ordered Mg0.75Cd0.25O in Cm
functional: MACE-MPA-0 (machine-learned potential)
B0: 108 GPa

ordered Cd0.25Hg0.25Zn0.5Te in I-4
functional: PET-OMat-S (machine-learned potential)
B0: 38 GPa

ordered Ca0.5Ba0.5ZrO3 in Amm2
functional: rigid-ion Morse (force field)
B0: 150 GPa

TaSi7C4Ge4 in P3m1
functional: SevenNet-l3i5 (machine-learned potential)
B0: 116 GPa

c-ZrO2
functional: DFT (PBE)
B0: 237 GPa
measured: ZrO2 (cubic, Fm-3m): bulk modulus 239 GPa (film, nanostructure, nanocrystalline, 5-10 nm grains, stabilizer-free, derived from indentation, nanoindentation)

WNbS3Se in P3m1
functional: GFN1-xTB (tight binding)
B0: 54 GPa

In7GaP6As2 in Pm
functional: MACE-MPA-0+D3(BJ) (machine-learned potential)
B0: 70 GPa

CdI2-type HfSe2
functional: PBE+D3(BJ)
B0: 37 GPa

Ca3TaO4 in Pm-3m
functional: DFT (r2SCAN)
B0: 152 GPa

fluorite-type PtGa2 in Fm-3m, lattice parameters set to PtAl2 values
functional: PET-MAD-S 1.6 (machine-learned potential)
B0: 113 GPa

Ge3C in P-4m2
functional: DFT (PBE)
B0: 92 GPa

LuInGa2O6 in Cm
functional: MACE-MPA-0 (machine-learned potential)
B0: 120 GPa

ordered Hf0.2Ti0.8N in R-3m
functional: GFN1-xTB (tight binding)
B0: 224 GPa

AlB2-type MgB2
functional: DFT (r2SCAN)
B0: 155 GPa
measured: bulk modulus 143.9 GPa (ceramic, resonant ultrasound spectroscopy)

Sc2GaAlO6 in P-6m2
functional: DFT (PBEsol)
B0: 200 GPa

HfMoSi4 in Cmme
functional: PET-OMAD-S (machine-learned potential)
B0: 160 GPa

ThVB4 in Cmmm
functional: DFT (r2SCAN)
B0: 216 GPa

rock-salt PbTe in Fm-3m
functional: DFT-LDA
B0: 49 GPa
measured: bulk modulus 41.1 GPa (NaCl type, single crystal, 298 K, ultrasonic)

w-BN in P63mc
functional: PET-OMat-S (machine-learned potential)
B0: 360 GPa
measured: bulk modulus 400 GPa (wurtzite, 300 K)

TiWSi4 in Amm2
functional: SevenNet-0 (machine-learned potential)
B0: 172 GPa

K in Im-3m
functional: DFT (PBEsol)
B0: 4 GPa
measured: bulk modulus 3.2 GPa (bcc, 298 K)

NbWCo6 in P-6m2
functional: MACE-MPA-0 (machine-learned potential)
B0: 249 GPa

K2SbNbO6 in Fm-3m
functional: MACE-MPA-0 (machine-learned potential)
B0: 149 GPa

In7P2As5 in R3m
functional: GFN1-xTB (tight binding)
B0: 57 GPa